Simulation summary

At the Boltzmann transport with scattering in proportion to the density of states (r2SCAN's bands fitted to HSE06's, with spin-orbit coupling) level, La3GaO6 in Cmc21 (temperature: 300, bands: hse06, doping: 19) shows a Seebeck coefficient at room temperature and an electron concentration of 10¹⁹ cm⁻³ (scattering rate proportional to the DOS) of -176 μV K⁻¹ and a Seebeck coefficient at room temperature and a hole concentration of 10¹⁹ cm⁻³ (scattering rate proportional to the DOS) of 471 μV K⁻¹. At the DFT (r2SCAN) level, the (10-14) surface of calcite-type GaBO3 shows a surface energy σ of 0.87 J/m². According to r2SCAN+U, CdCo2O4 in Fd-3m has a magnetization M of 0.00 Bohr magnetons per atom. According to r2SCAN+U, Mn7(PO4)6 in P-1 has a bulk modulus B_0 of 76 GPa. At the hybrid DFT (HSE06) level, Rb2PdF6 in P63mc shows a calculated minimum direct band gap of 4.67 eV. According to r2SCAN+rVV10, Ag2SbTe3 in Immm has a mass per unit volume of 7.55 g cm⁻³, a formation energy ΔE_cp relative to the most competing phases of 22 meV/atom, a cohesive energy of the solid of 2.85 eV per atom and a DOS at the Fermi level of 0.51 per eV per atom. According to r2SCAN+rVV10, ordered Mg0.5Cd0.25Zn0.25Se in I-42m has a mean atomic volume of 25.6 Å³/atom. At the hybrid DFT (HSE06) level, HgWN2 in P63/mmc shows a calculated E_g of 0.00 eV. At the r2SCANh level, Pb3SnTe4 in Cmmm shows a mean atomic volume of 34.1 Å³/atom. At the G0W0@r2SCAN (with r2SCAN's spin-orbit coupling added) level, pre-perovskite PbTiO3 shows a calculated G0W0+SOC direct band gap of 4.16 eV and a calculated difference between the direct and fundamental band gaps (G0W0+SOC) of 0.00 eV. At the r2SCAN+rVV10, with independent particles level, parkerite-type Ni3Bi2Se2 shows an optical constant k of the film at 193 nm of 1.68 and an index of refraction of the film at 193 nm of 1.13. At the r2SCANh level, BaYAgSe3 in Cmcm shows a magnetization M of 0.00 Bohr magnetons per atom. According to DFT (r2SCAN), CoBe2 in Fd-3m has a bulk modulus B_0 of 165 GPa. At the DFT (r2SCAN) level, Mn5Si3-type Y5Si3 shows an energy width of the hyperbolic regime of 0.00 eV, a C* value in CIELAB colour space of 3, a CIELAB lightness of 73, an a* value of 2, a CIE 1976 colour parameter b* of -2 and a lowest plasma energy ħω_p over all polarisations of 1.73 eV. According to DFT (r2SCAN), the (1-10) surface of ZnGa3ON3 in P1 has a surface energy σ of 1.43 J/m². At the DFT (r2SCAN) level, Mg2GeS4 in I-4 shows a magnetization M of 0.00 Bohr magnetons per atom. According to hybrid DFT (HSE06), scheelite-type ZrGeO4 has a calculated E_g of 5.78 eV. According to r2SCAN+DMFT at 600 K with a fixed double counting, paramagnetic, from the conductivity under 0.5 eV, MnFe3Si4 in R3 has an effective plasma frequency ω_p from the DMFT optical spectral weight below 0.5 eV of 2.42 eV. At the HSE06 (with r2SCAN's spin-orbit coupling added) level, SbSiTe3 in R-3 (gap: HSE06, wavelength: 589, thickness: 500) shows a calculated band gap including spin-orbit coupling of 0.75 eV and a calculated lowest direct gap minus fundamental gap (SOC included) of 0.00 eV. When it is measured, the band gap is 0.6 eV (powder, optical absorption edge). According to r2SCAN+rVV10, the (110) surface of Hg2In5Te2 in Cmce (remark: perhaps lowered by a distortion) has a surface energy σ of 0.43 J/m². According to r2SCAN, from the optical spectrum, La4ZnTe3 in Cmmm has a plasma frequency of the conduction electrons of 2.14 eV. According to DFT (r2SCAN), Li5ZnTl in R3m has a mean atomic volume of 17.2 Å³/atom. According to B3LYP, PoO2 in Fm-3m has a magnetization M of 0.00 Bohr magnetons per atom. According to DFT (r2SCAN), beta-Cd3TeO6 has a magnetization M of 0.00 Bohr magnetons per atom.